{"compound": "Al2CuO2S2", "space_group": "Imma", "system": "uniaxially strained by +0.5% along [010]", "method": "DFT-PBEsol", "maximum distance from Al to its first-shell neighbors [angstrom]": 1.953, "mean strain normal to the load axis [%]": -0.083}
{"compound": "KLi6BiO6", "space_group": "R-3m", "method": "DFT-PBE", "a-axis length [angstrom]": 8.518, "lattice parameter c [angstrom]": 7.378, "crystallographic density D_x [g/cm^3]": 4.144, "average nearest-neighbour interatomic distance [angstrom]": 2.058, "minimum distance from O to its nearest neighbors [angstrom]": 1.967, "maximum distance from O to its first-shell neighbors [angstrom]": 2.164, "observed": "a = 8.416, c = 7.294 Å (experiment)"}